{"formula": "Ba2MnO3", "sg": "C2/c, #15", "xc": "r²SCAN+U", "frequency-pressure slope of the highest phonon mode [cm-1/GPa]": 6.9, "Grueneisen coefficient of the highest-lying vibrational mode": 0.83, "minimum phonon Gruneisen parameter with a low-frequency cutoff of 50 cm-1": 0.28, "B0 [GPa]": 72}
{"formula": "Ag2HgGeSe2S2", "sg": "Fmm2, #42", "xc": "r²SCAN+rVV10", "frequency-pressure slope of the highest phonon mode [cm-1/GPa]": 7.6, "Grueneisen coefficient of the highest-lying vibrational mode": 1.27, "minimum phonon Gruneisen parameter with a low-frequency cutoff of 50 cm-1": 0.0, "B0 [GPa]": 59}
{"formula": "hexagonal Fe3Ge", "xc": "r2SCAN", "frequency-pressure slope of the highest phonon mode [cm-1/GPa]": 3.3, "Grueneisen coefficient of the highest-lying vibrational mode": 1.52, "minimum phonon Gruneisen parameter with a low-frequency cutoff of 50 cm-1": 1.0, "B0 [GPa]": 136}
{"formula": "Zr2Ir", "sg": "I4/mcm", "xc": "r2SCAN", "frequency-pressure slope of the highest phonon mode [cm-1/GPa]": 3.0, "Grueneisen coefficient of the highest-lying vibrational mode": 2.02, "B0 [GPa]": 138}
{"formula": "Zr3CN2", "sg": "Immm, #71", "xc": "r2SCAN", "frequency-pressure slope of the highest phonon mode [cm-1/GPa]": 2.8, "Grueneisen coefficient of the highest-lying vibrational mode": 1.23, "minimum phonon Gruneisen parameter with a low-frequency cutoff of 50 cm-1": 1.23, "B0 [GPa]": 251}
{"formula": "Zr3Rh4", "sg": "R-3, #148", "xc": "r2SCAN", "frequency-pressure slope of the highest phonon mode [cm-1/GPa]": 2.7, "Grueneisen coefficient of the highest-lying vibrational mode": 2.15, "minimum phonon Gruneisen parameter with a low-frequency cutoff of 50 cm-1": 0.7, "B0 [GPa]": 180}
{"formula": "cubic niobium-tin", "xc": "r2SCAN", "remark": "In frozen waves, with the same functional and other k-points, the mode nearest to the one at 165 cm⁻¹ lies at 152, so that frequency is doubtful", "frequency-pressure slope of the highest phonon mode [cm-1/GPa]": 2.6, "Grueneisen coefficient of the highest-lying vibrational mode": 2.17, "minimum phonon Gruneisen parameter with a low-frequency cutoff of 50 cm-1": -0.4, "B0 [GPa]": 170, "measured": "bulk modulus 160 GPa (300 K)"}
{"formula": "Y6NbO12", "sg": "R-3, #148", "xc": "r2SCAN", "remark": "In frozen waves, with the same functional and other k-points, the mode nearest to the one at 82 cm⁻¹ lies at 115, so that frequency is doubtful", "frequency-pressure slope of the highest phonon mode [cm-1/GPa]": 5.3, "Grueneisen coefficient of the highest-lying vibrational mode": 1.17, "minimum phonon Gruneisen parameter with a low-frequency cutoff of 50 cm-1": 1.0, "B0 [GPa]": 162}
{"formula": "RuAl2", "sg": "I4/mmm, #139", "xc": "r2SCAN", "frequency-pressure slope of the highest phonon mode [cm-1/GPa]": 3.1, "Grueneisen coefficient of the highest-lying vibrational mode": 1.26, "minimum phonon Gruneisen parameter with a low-frequency cutoff of 50 cm-1": 1.26, "B0 [GPa]": 184}
{"formula": "Pd5B2", "sg": "C2/c, #15", "xc": "r2SCAN", "frequency-pressure slope of the highest phonon mode [cm-1/GPa]": 3.6, "Grueneisen coefficient of the highest-lying vibrational mode": 1.32, "minimum phonon Gruneisen parameter with a low-frequency cutoff of 50 cm-1": 1.18, "B0 [GPa]": 197}
{"formula": "Ba3NiRu2O9", "sg": "P63/mmc", "xc": "r²SCAN+U", "frequency-pressure slope of the highest phonon mode [cm-1/GPa]": 6.3, "Grueneisen coefficient of the highest-lying vibrational mode": 1.02, "minimum phonon Gruneisen parameter with a low-frequency cutoff of 50 cm-1": -0.5, "B0 [GPa]": 122}
{"formula": "Ca3CrN3", "sg": "Cmcm, #63", "xc": "r2SCAN", "frequency-pressure slope of the highest phonon mode [cm-1/GPa]": 4.2, "Grueneisen coefficient of the highest-lying vibrational mode": 0.51, "minimum phonon Gruneisen parameter with a low-frequency cutoff of 50 cm-1": 0.12, "B0 [GPa]": 93}
{"formula": "InTaS2", "sg": "P-6m2, #187", "xc": "r2SCAN", "frequency-pressure slope of the highest phonon mode [cm-1/GPa]": 5.6, "Grueneisen coefficient of the highest-lying vibrational mode": 0.81, "minimum phonon Gruneisen parameter with a low-frequency cutoff of 50 cm-1": 0.54, "B0 [GPa]": 57}
{"formula": "SnVO4", "sg": "I41md", "xc": "r²SCAN+U", "frequency-pressure slope of the highest phonon mode [cm-1/GPa]": 5.7, "Grueneisen coefficient of the highest-lying vibrational mode": 1.60, "B0 [GPa]": 223}
{"formula": "kiddcreekite Cu6SnWS8", "xc": "r2SCAN", "frequency-pressure slope of the highest phonon mode [cm-1/GPa]": -0.3, "Grueneisen coefficient of the highest-lying vibrational mode": -0.04, "minimum phonon Gruneisen parameter with a low-frequency cutoff of 50 cm-1": -1.5, "B0 [GPa]": 63}
{"formula": "germanium diselenide (GeSe2)", "sg": "Ibam, #72", "xc": "r²SCAN+rVV10", "frequency-pressure slope of the highest phonon mode [cm-1/GPa]": 3.4, "Grueneisen coefficient of the highest-lying vibrational mode": 0.12, "minimum phonon Gruneisen parameter with a low-frequency cutoff of 50 cm-1": -0.5, "B0 [GPa]": 12}
{"formula": "HgIn", "sg": "R-3m, #166", "xc": "r2SCAN", "frequency-pressure slope of the highest phonon mode [cm-1/GPa]": 7.8, "Grueneisen coefficient of the highest-lying vibrational mode": 2.10, "minimum phonon Gruneisen parameter with a low-frequency cutoff of 50 cm-1": 1.2, "B0 [GPa]": 33}
{"formula": "Ba3Fe3NbSi2O14", "sg": "P321, #150", "xc": "r²SCAN+U", "frequency-pressure slope of the highest phonon mode [cm-1/GPa]": 4.8, "Grueneisen coefficient of the highest-lying vibrational mode": 0.44, "minimum phonon Gruneisen parameter with a low-frequency cutoff of 50 cm-1": -5.8, "B0 [GPa]": 90}
{"formula": "TiV3N4", "sg": "Pm-3m, #221", "xc": "r2SCAN", "frequency-pressure slope of the highest phonon mode [cm-1/GPa]": 3.1, "Grueneisen coefficient of the highest-lying vibrational mode": 1.51, "minimum phonon Gruneisen parameter with a low-frequency cutoff of 50 cm-1": 0.16, "B0 [GPa]": 280}
{"formula": "hexagonal perovskite barium nickelate", "xc": "r²SCAN+U", "frequency-pressure slope of the highest phonon mode [cm-1/GPa]": 5.0, "Grueneisen coefficient of the highest-lying vibrational mode": 0.76, "minimum phonon Gruneisen parameter with a low-frequency cutoff of 50 cm-1": 0.2, "B0 [GPa]": 98}
{"formula": "SnNb3S6", "sg": "P63/mcm, #193", "xc": "r2SCAN", "frequency-pressure slope of the highest phonon mode [cm-1/GPa]": 4.1, "Grueneisen coefficient of the highest-lying vibrational mode": 0.63, "minimum phonon Gruneisen parameter with a low-frequency cutoff of 50 cm-1": 0.2, "B0 [GPa]": 61}
{"formula": "Dy5Ni2Sb", "sg": "I4/mcm", "xc": "r2SCAN", "frequency-pressure slope of the highest phonon mode [cm-1/GPa]": 1.9, "Grueneisen coefficient of the highest-lying vibrational mode": 0.90, "minimum phonon Gruneisen parameter with a low-frequency cutoff of 50 cm-1": 0.5, "B0 [GPa]": 68}
{"formula": "copper ditelluride (CuTe2)", "sg": "Pa-3, #205", "xc": "r2SCAN", "frequency-pressure slope of the highest phonon mode [cm-1/GPa]": -1.2, "Grueneisen coefficient of the highest-lying vibrational mode": -0.40, "minimum phonon Gruneisen parameter with a low-frequency cutoff of 50 cm-1": -0.4, "B0 [GPa]": 54}
{"formula": "CaPtSn", "sg": "Pnma, #62", "xc": "r2SCAN", "frequency-pressure slope of the highest phonon mode [cm-1/GPa]": 4.2, "Grueneisen coefficient of the highest-lying vibrational mode": 1.74, "minimum phonon Gruneisen parameter with a low-frequency cutoff of 50 cm-1": 0.8, "B0 [GPa]": 87}
{"formula": "SnGe7", "sg": "P-43m", "xc": "r2SCAN", "frequency-pressure slope of the highest phonon mode [cm-1/GPa]": 4.8, "Grueneisen coefficient of the highest-lying vibrational mode": 1.13, "minimum phonon Gruneisen parameter with a low-frequency cutoff of 50 cm-1": -1.2, "B0 [GPa]": 65}
{"formula": "PbFCl-type praseodymium oxychloride", "xc": "r2SCAN", "frequency-pressure slope of the highest phonon mode [cm-1/GPa]": 4.0, "Grueneisen coefficient of the highest-lying vibrational mode": 0.68, "minimum phonon Gruneisen parameter with a low-frequency cutoff of 50 cm-1": 0.68, "B0 [GPa]": 81}
{"formula": "TbNiIn2", "sg": "Cmcm, #63", "xc": "r2SCAN", "frequency-pressure slope of the highest phonon mode [cm-1/GPa]": 3.6, "Grueneisen coefficient of the highest-lying vibrational mode": 1.64, "minimum phonon Gruneisen parameter with a low-frequency cutoff of 50 cm-1": 1.5, "B0 [GPa]": 89}
{"formula": "L12 CrPt3", "sg": "Pm-3m, #221", "xc": "r2SCAN", "frequency-pressure slope of the highest phonon mode [cm-1/GPa]": 2.2, "Grueneisen coefficient of the highest-lying vibrational mode": 2.53, "minimum phonon Gruneisen parameter with a low-frequency cutoff of 50 cm-1": 2.46, "B0 [GPa]": 236}
{"formula": "BiTiRuO6", "sg": "P312, #149", "xc": "r2SCAN", "frequency-pressure slope of the highest phonon mode [cm-1/GPa]": 3.0, "Grueneisen coefficient of the highest-lying vibrational mode": 0.66, "minimum phonon Gruneisen parameter with a low-frequency cutoff of 50 cm-1": -0.39, "B0 [GPa]": 143}
{"formula": "TaGe", "sg": "P213, #198", "xc": "r2SCAN", "frequency-pressure slope of the highest phonon mode [cm-1/GPa]": 2.3, "Grueneisen coefficient of the highest-lying vibrational mode": 1.56, "minimum phonon Gruneisen parameter with a low-frequency cutoff of 50 cm-1": 1.1, "B0 [GPa]": 188}
{"formula": "YPt5Al2", "sg": "I4/mmm, #139", "xc": "r2SCAN", "frequency-pressure slope of the highest phonon mode [cm-1/GPa]": 3.0, "Grueneisen coefficient of the highest-lying vibrational mode": 1.60, "minimum phonon Gruneisen parameter with a low-frequency cutoff of 50 cm-1": 1.58, "B0 [GPa]": 190}
{"formula": "melilite-type Ca2ZnSi2O7", "xc": "r2SCAN", "frequency-pressure slope of the highest phonon mode [cm-1/GPa]": 7.1, "Grueneisen coefficient of the highest-lying vibrational mode": 0.69, "minimum phonon Gruneisen parameter with a low-frequency cutoff of 50 cm-1": 0.28, "B0 [GPa]": 100}